When AuYGe in #186 is calculated with rev-vdW-DF2, the volume is 21 Å³ per atom. Experimentally, it has a volume of 20.52 Å³/atom (diffraction). We ran DFT (PBEsol) on In2Cu3Ni in #164 (biaxially strained by +2.4% in the (10-10) plane, cell otherwise fixed) and found that its average DOS within approximately ±0.2 eV of the Fermi level is 0.313 states/eV per atom, its strain-induced change in total energy is 13.74 meV per atom and its mean biaxial stress (tension positive) is 6.152 GPa. When chalcopyrite ZnGeAs2 in #122 is calculated with DFT (PBEsol), the heat of formation is -0.1 eV per atom. When ZnGeAs2 (I-42d) is measured, the formation enthalpy is -73.2 kJ/mol. We ran PET-MAD-S 1.6 (machine-learned potential) on AlIn3 in #65 and found that its heat of formation is 0.1 eV per atom. When BaCdSn in Imm2 is calculated with DFT (PBEsol), the heat of formation is -0.6 eV per atom. We ran DFT (PBEsol) on Au2Pd3Ti in #65 and found that its elastic Debye temperature θ_D is 308.5 K. We ran r2SCAN meta-GGA on SnZn2AgSr in #44 and found that its electron-phonon coupling constant λ is 0.631 and its mean free path of electrons at 300 K is 5.651 nm. When CdZr3N4 in I4/mmm is calculated with HSE06 hybrid DFT, the volume is 12 Å³ per atom. When In9Al3Ru4 in #1 (biaxially strained by +2.4% in the (001) plane, cell otherwise fixed) is calculated with DFT (PBEsol) (remark: without LO-TO splitting), the highest Γ-point phonon frequency is 323 cm^-1. We ran DFT (PBEsol) on Zr3HfN in #221 and found that its bulk modulus K is 147 GPa. We ran r2SCAN+rVV10 on MgPbSeS in P1 and found that its volume is 26 Å³ per atom. We ran evGW0@PBEsol on Ba2SiGeO6 in P21 and found that its calculated bandgap energy is 6.6 eV. We ran DFT (PBEsol) on CdScNaCl6 in #143 and found that its electron effective mass is 1.88 m₀. We ran r2SCAN+SOC on CuCo2Hf in #123 (cell parameters taken from HfRh2Cu) and found that its calculated bandgap energy is 0.0 eV. We ran SevenNet-l3i5 (machine-learned potential) on InB2N3 in P3m1 and found that its C44 is 55.18 GPa, its Poisson's ratio (Hill) is 0.338, its longitudinal sound velocity v_l (polycrystalline) is 7.232 km/s, its transverse elastic wave velocity in the polycrystal is 3.578 km/s and its elastic Debye temperature θ_D is 576.5 K. When Cu3SbS4 in #215 is calculated with DFT (PBEsol), the bulk modulus K is 82 GPa. We ran PET-OMAD-S (machine-learned potential) on AlTi3B4 in #47 and found that its lowest ω_opt(Γ) (< 0 if imaginary) is 209.3 cm^-1. We ran r2SCAN meta-GGA on V2Co3Ni in Cmmm (at 5 GPa) and found that its volume is 11 Å³ per atom. We ran OFR2 on V2YGe2 in #139 and found that its volume is 17 Å³ per atom. When Ag2K2SeTe in #187 is calculated with DFT-LDA, the heat of formation is -0.6 eV per atom. We ran MACE-MPA-0 (machine-learned potential) on B4NP2As in Cm and found that its heat of formation is -0.2 eV per atom. When CuLi3Cl4 in #160 is calculated with vdW-DF2, the calculated smallest direct gap is 1.700 eV. When Al5PSb4 in #82 is calculated with DFT (PBEsol), the lowest ω_opt(Γ) (< 0 if imaginary) is 80.05 cm^-1, the direction-averaged optical dielectric constant is 11.41, the mean κ_lat (T = 300 K) is 23.74 W/mK, the κ_ph(300 K) perpendicular to the c axis is 23.64 W/mK, the c-axis lattice thermal conductivity at 300 K is 23.95 W/mK and the mean κ_lat of the monoisotopic crystal at T = 300 K is 24.07 W/mK. When IBrCl2 in Cm is calculated with rVV10, the mean nearest-neighbour distance of Br is 2.436 angstrom.